tetragonal ordered Sc0.75Ga0.25N (space group I4/mmm) | PET-OMAD-S (machine-learned potential) | V/N: 11 Å^3/atom
trigonal Zn2HgS3 (space group P3m1) | Stillinger-Weber (force field) | V/N: 21 Å^3/atom
anatase HfO2 (space group I41/amd) | LDA | V/N: 14 Å^3/atom [observed: HfO2 (P21/c): volume = 11.53 Å³/atom (diffraction)]
rutile lead(IV) oxide | PBEsol | V/N: 14 Å^3/atom [observed: volume = 13.88 Å³/atom (diffraction)]